Calculated properties

According to r²SCAN, Nb3Mo3Co7 (R3m) has a volume of 12.9 Å³/atom.
At the r²SCAN level, fcc cobalt metal shows a bulk modulus of 213 GPa. Experimentally, it has a bulk modulus of 182 GPa (300 K).
According to PET-OMAD-S (machine-learned potential), SnSi2CGe2 (Imm2) (+0.8% uniaxial strain along [010]) has a strain energy of 0.530 meV per atom and an axial stress under uniaxial loading (tensile positive) of 1.139 GPa.
According to PBE+D3(BJ), ZrPtSe4 (P-3m1) (-0.8% biaxial strain in the (0001) plane) has a volume of 22.0 Å³/atom.
At the optB88-vdW level, PtMoS4 (P-3m1) (remark: doubtful) shows a density of states within about 0.2 eV of the Fermi energy of 0.211 states/eV per atom.
At the HSE06@PBE level, strontium magnesium tetrafluoride (SrMgF4) (P4/mmm) shows a calculated lowest direct bandgap of 7.958 eV.
At the WC level, lead(II) titanate (PbTiO3) (P4mm) (+3.6% biaxial strain in the (100) plane) shows a volume of 12.9 Å³/atom. In the lab, unstrained PbTiO3 (P4mm) shows a volume of 12.67 Å³/atom (158 K, diffraction).
At the GGA-PBEsol level, β-Fe2PO5 (I41/amd) (+1.6% uniaxial strain along [001], other dimensions held) shows a density of states within about 0.4 eV of the Fermi energy of 0.509 states/eV per atom, a largest atomic spin magnetic moment of 3.557 Bohr magnetons, a strain energy of 1.632 meV per atom and an axial stress under uniaxial loading (tensile positive) of 3.122 GPa. Experiment gives unstrained Fe2PO5 (Pnma) an ordered moment of 4.22 μB (for Fe, the larger of two iron sites, at 12.1 K).
At the HSE06@PBE level, bismuth(III) bromide (BiBr3) (P6322) (-1.5% biaxial strain in the (0001) plane) shows a calculated lowest direct bandgap of 2.922 eV.
At the r²SCAN level, Al2AsSb (P4/mmm) (at 1 GPa) shows a wavenumber of the lowest-lying optical phonon at the Brillouin zone centre (negative if imaginary) of -62.34 cm-1.
According to SevenNet-0 (machine-learned potential), Bi4N3F3 (C2/m) has a volume of 17.6 Å³/atom.
According to DFT-LDA, GeBi2In2S7 (P-3m1) has a hole effective mass (harmonic mean over directions) of 0.860 m0.
At the PET-OMat-S (machine-learned potential) level, NbZr3Si4 (Pmmm) shows a volume of 17.6 Å³/atom.
At the WC level, NaAg4Br5 (C2/m) (+1.6% biaxial strain in the (001) plane) (remark: doubtful) shows a hole effective mass (harmonic mean over directions) of 0.652 m0.
According to TPSS, HfMoSe5 (Pm) (at 2.5 GPa) has a calculated bandgap energy of 0.00 eV.
According to GGA-PBE, NbMoO4 (Cmmm) has a volume of 11.6 Å³/atom.
At the PET-OMat-S (machine-learned potential) level, Hf3Si3N8 (P-6) shows a wavenumber of the lowest-lying optical phonon at the Brillouin zone centre (negative if imaginary) of -107.1 cm-1.
At the PET-OMat-S (machine-learned potential) level, In3GaP4 (R3m) (+2% uniaxial strain along [0001]) shows a volume of 25.4 Å³/atom.
According to GGA-PBEsol, MgCdTe2 (P-4m2) (-0.8% uniaxial strain along [001]) (remark: doubtful: the differences between the cells may be largely numerical noise or rounding) has a wavenumber of the lowest-lying optical phonon at the Brillouin zone centre (negative if imaginary) of 45.60 cm-1.
According to GGA-PBE, RuCu3 (Fm-3m) has a calculated bandgap energy of 0.00 eV.
At the PET-OMat-S (machine-learned potential) level, LaCu2In (Fm-3m) (-1.5% uniaxial strain along [111]) shows a wavenumber of the lowest-lying optical phonon at the Brillouin zone centre (negative if imaginary) of 73.77 cm-1.
At the HSE06@PBE level, a sheet of BAs shows an ionization energy of 5.13 eV.
At the PET-OMat-S (machine-learned potential) level, Al3In (I4/mmm) (-1% biaxial strain in the (001) plane) shows a volume of 19.1 Å³/atom.
According to GW (G0W0 from PBE), diamond (carbon) (+3.6% biaxial strain in the (001) plane, other dimensions held) has a calculated bandgap energy of 4.43 eV. Experimentally, C (diamond, Fd-3m) has a band gap of 5.47 eV (undoped).